Computed values

LDA run on TiMo3N4 [P-3m1], under +2% of biaxial strain in the (0001) plane finished: unit-cell edge length a = 2.867 Å, c-axis lattice parameter = 10.98 Å
PBEsol run on beta′-MoO3 finished: unit-cell edge length a = 7.253 Å, b-axis length = 7.648 Å, c-axis lattice parameter = 10.67 Å, lattice parameter β (conventional cell) = 132.6 deg; vs experiment: a = 7.425 Å (neutron powder diffraction, on the paper's own axes)
PBE run on NaAuF4 [#140], magnesium on the gold site (MgAu), 1 out of 4 finished: unit-cell edge length a = 5.618 Å, c-axis lattice parameter = 10.77 Å, average distance from the dopant site to its 4 nearest neighbors = 1.945 Å, change in cell volume per atom = -4.495 %
r²SCAN run on wurtzite CuCl [P63mc] finished: unit-cell edge length a = 3.764 Å, c-axis lattice parameter = 6.266 Å, mass per unit volume = 4.277 g/cm3, nearest-neighbor distance averaged over all atoms = 2.301 Å, minimum nearest-neighbour distance = 2.301 Å; vs experiment: a = 3.91, c = 6.42 Å (wurtzite, 298 K); CuCl (phase not stated): density = 4.14 g/cm³ (cubic crystals)
PBEsol run on TiSi [Cmmm], In substituting for Si, under +0.8% of biaxial strain in the (010) plane, 1 in 16 finished: unit-cell edge length a = 3.660 Å, b-axis length = 4.135 Å, c-axis lattice parameter = 3.816 Å, average distance from the dopant site to its 12 nearest neighbors = 2.807 Å, change in cell volume per atom = 1.529 %
PBE+D3(BJ) run on BiSbSTe2 [#12] finished: unit-cell edge length a = 19.51 Å, b-axis length = 4.192 Å, c-axis lattice parameter = 7.277 Å, mass per unit volume = 6.950 g/cm3, nearest-neighbor distance averaged over all atoms = 2.951 Å, lattice parameter β (conventional cell) = 97.05 deg
PBE run on HfZrN2 [P4/mmm], Mo substituting for Zr, 1 in 8 finished: unit-cell edge length a = 3.217 Å, c-axis lattice parameter = 4.551 Å, average distance from the dopant site to its 6 nearest neighbors = 2.285 Å, change in cell volume per atom = -1.044 %
PBE run on ordered CdTe0.5S0.5 [#115] finished: unit-cell edge length a = 4.447 Å, c-axis lattice parameter = 6.268 Å